{"formula": "indium aluminum gallium telluride In2AlGaTe4", "sg": "Cm", "xc": "revTPSS", "remark": "doubtful: it includes the strain energy of another functional's geometry", "energy of mixing from InAlTe2 and InGaTe2 in the Cm structure [meV/atom]": -0.135}
{"formula": "PtAu3 intermetallic", "sg": "P4/mmm", "xc": "OFR2", "calculated band gap [eV]": 0.00}
{"formula": "Sn2Si2CGe3", "sg": "Amm2", "case": "at 6 GPa", "xc": "MS-PBEl", "calculated band gap [eV]": 0.00}
{"formula": "Cu2CdSnS2TeSe", "sg": "P1", "xc": "PBEsol+D3(BJ)", "remark": "doubtful: it includes the strain energy of another functional's geometry", "energy of mixing from Cu2CdSnS2Se2 and Cu2CdSnS2Te2 in the C2 structure [meV/atom]": 5.336}
{"formula": "calcium copper germanide CaCu2Ge2", "sg": "I4/mmm", "xc": "r2SCAN meta-GGA", "resistivity times mean free path, ρλ (along c) [10⁻¹⁶ Ω m²]": 9.681}
{"formula": "anatase TiO2", "sg": "I41/amd", "experiment": "highest zone-centre phonon = 639 cm⁻¹ (anatase, powder, Raman)", "xc": "DFT (PBEsol)", "remark": "without LO-TO splitting", "highest zone-center phonon [cm-1]": 620}
{"formula": "ReNi8 intermetallic", "sg": "I4/mmm", "xc": "MACE-MPA-0 (machine-learned potential)", "shear modulus (Hill average) [GPa]": 107.7, "Young's modulus (Hill average) [GPa]": 279.4, "elastic constant C11 [GPa]": 391.2, "elastic constant C12 [GPa]": 105.6, "elastic constant C13 [GPa]": 183.8, "elastic constant C33 [GPa]": 341.0}
{"formula": "Ag2CdSiSe2Te2", "sg": "C2", "xc": "r2SCAN meta-GGA", "remark": "doubtful", "static dielectric constant": 11.2}
{"formula": "barium oxide BaO2", "sg": "Cmcm", "experiment": "BaO2 (I4/mmm): volume = 16.33 Å³/atom (diffraction)", "xc": "r2SCAN meta-GGA", "volume [Å³/atom]": 20.5}
{"formula": "mercury cadmium sulfide Hg2Cd3S5", "sg": "R3m", "xc": "HSE06 hybrid DFT", "calculated band gap [eV]": 1.23}
{"formula": "Al3PAs2", "sg": "P63mc", "xc": "PET-OMAD-S+D3(BJ) (machine-learned potential)", "remark": "without LO-TO splitting", "highest zone-center phonon [cm-1]": 452}
{"formula": "Ta2Pd intermetallic", "sg": "P4/nmm", "case": "+2.25% shear strain between [001] and [100]", "xc": "EAM (force field)", "lowest optical phonon at the zone centre (negative if imaginary) [cm⁻¹]": 71.58}
{"formula": "MgZn2S2Se", "sg": "I-4m2", "xc": "WC", "electron effective mass [m_e]": 0.17}
{"formula": "1T-SiTe2", "sg": "P-3m1", "case": "-2% uniaxial strain along [11-20]", "xc": "rVV10", "density of states within about 0.2 eV of the Fermi level [states/eV per atom]": 0.517, "mean Fermi velocity [10⁵ m/s]": 5.090, "energy relative to the unstrained cell [meV/atom]": 1.634, "uniaxial stress, positive in tension [GPa]": -0.992}
{"formula": "In3Ga5P8", "sg": "P3m1", "xc": "DFT (PBEsol)", "transverse speed of sound in a polycrystal [km/s]": 3.067, "elastic Debye temperature [K]": 362.3}
{"formula": "chalcopyrite AgAlSe2", "case": "at 2 GPa", "experiment": "AgAlSe2 (I-42d) at ambient pressure: volume = 23.83 Å³/atom (diffraction)", "xc": "DFT (PBEsol)", "volume [Å³/atom]": 23.3}